Simulation summary

monoclinic Fe2Pt3Mn2 (space group C2/m) was studied in r2SCAN meta-GGA (remark: not the ground state), where its volume equals 14 Å3/atom.

monoclinic NbWMoS6 (space group Cm) was studied in r2SCAN+rVV10, where its volume equals 18 Å3/atom.

Within PET-OMat-S (machine-learned potential), tetragonal BaYFe2O5 (space group P4/mmm) (remark: not the ground state) is found to have a volume of 13 Å3/atom. In the lab, BaYFe2O5 (P4/mmm) shows a volume of 12.95 Å³/atom (diffraction).

Within r2SCAN+rVV10, tetragonal HfV5Cr2 (space group I4/mmm) is found to have a volume of 14 Å3/atom.